First-principles data

With DFT (PBE), we obtain for tin rhenium selenide (SnReSe4) in No. 10 (pressurized to 1 GPa) a density of states within about 0.2 eV of the Fermi level of 0.642 states/eV per atom and a largest spin moment on one atom of 0.000 μB.
Calculations on Si5CGe4 in No. 160 (ε_[0001] = +2%, uniaxial) with GFN1-xTB (tight binding) yield a density of states within about 0.2 eV of the Fermi level of 0.074 states/eV per atom, an energy relative to the unstrained cell of 3.782 meV/atom and a uniaxial stress, positive in tension of 2.892 GPa.
With PET-MAD-S 1.6 (machine-learned potential), we obtain for AlBN2 in No. 156 ((0001) plane strained biaxially by -3%) a volume of 7.7 Å³/atom.
With AM05, we obtain for Cr2HfCN2 in I4/mmm (remark: not the ground state; doubtful: it includes the strain energy of another functional's geometry) a formation energy of -0.66 eV/atom.
Calculations on intermetallic YZrCo6 in No. 160 with DFT (PBE) yield a formation energy of -0.19 eV/atom.
Calculations on intermetallic Eu2Zn2In in No. 127 with PBE+U yield a net magnetic moment of 2.93 μB/atom.
Calculations on tantalum vanadium nitride (TaV2N3) in No. 187 with PET-OMat-S (machine-learned potential) yield a lowest optical phonon at the zone centre (negative if imaginary) of 164.2 cm⁻¹.
Calculations on Hf2TiO6 in Immm with DFT (PBE) yield a formation energy of -3.22 eV/atom.
With DFT (PBEsol), we obtain for molybdenum indium sulfide (Mo6InS8) in No. 148 (-2.25% biaxial strain parallel to (0001), zero out-of-plane strain) a calculated band gap of 0.00 eV.
With DFT-LDA, we obtain for NiAs-type TiSb in P63/mmc (+1% uniaxial strain along [0001]) a density of states within about 0.2 eV of the Fermi level of 0.923 states/eV per atom, a mean Fermi velocity of 2.532 10⁵ m/s, an energy relative to the unstrained cell of 0.635 meV/atom and a uniaxial stress, positive in tension of 0.679 GPa.
With DFT (PBE), we obtain for lanthanum scandium gallium oxide (La2ScGaO6) in No. 123 (remark: doubtful) a hole mass (harmonic mean over directions) of 0.808 m_e.
Calculations on intermetallic LaMnZn2 in No. 123 with DFT (PBEsol) yield a density of states within about 0.2 eV of the Fermi level of 0.775 states/eV per atom, a spin polarisation near the Fermi level of -10.05 % and a largest spin moment on one atom of 3.328 μB.
With RPBE, we obtain for lead tin oxide (PbSnO3) in No. 38 a calculated smallest direct gap of 1.919 eV. When PbSnO3 (Fd-3m) is measured, the band gap is 2.8 eV (powder, UV-vis diffuse reflectance).
With r2SCAN+D3(BJ), we obtain for Ga6Se2Te7 in No. 12 a volume of 25.4 Å³/atom.
Calculations on calcium zirconium tin oxide (Ca2ZrSnO6) in No. 123 with revPBE yield a lowest optical phonon at the zone centre (negative if imaginary) of -144.3 cm⁻¹.
With PET-OMAD-S (machine-learned potential), we obtain for CdGeNP in No. 156 (pressurized to 2 GPa) a volume of 17.5 Å³/atom.
With PET-OMat-S (machine-learned potential), we obtain for tetragonal PbTiO3 in P4mm (+2.4% biaxial strain in the (100) plane) a volume of 14.5 Å³/atom. In the lab, unstrained PbTiO3 (P4mm) shows a volume of 12.62 Å³/atom (298 K, diffraction).
Calculations on CoCd2TeO6 in Fm-3m with DFT (PBE) (remark: doubtful) yield a formation energy of -0.66 eV/atom.
With r2SCAN+rVV10, we obtain for Sn6C5Ge in No. 156 (remark: doubtful: it includes the strain energy of another functional's geometry) a formation energy of 0.71 eV/atom.
With DFT (r2SCAN), we obtain for a sheet of WS2 an electron affinity of 4.02 eV.
With PET-OMAD-S (machine-learned potential), we obtain for Sn5SbAs6 in No. 8 a volume of 24.6 Å³/atom.
With SevenNet-l3i5 (machine-learned potential), we obtain for AgCu2Ge in Pm a volume of 14.7 Å³/atom.
Calculations on CaMnGeO5 in No. 15 with DFT (r2SCAN) yield a net magnetic moment of 0.38 μB/atom.
With GW (G0W0 from PBE), we obtain for cubic BaZrO3 in Pm-3m a calculated band gap of 4.71 eV. In experiments on BaZrO3 (Pm-3m), the band gap is 5.0 eV (perovskite, powder, optical spectroscopy).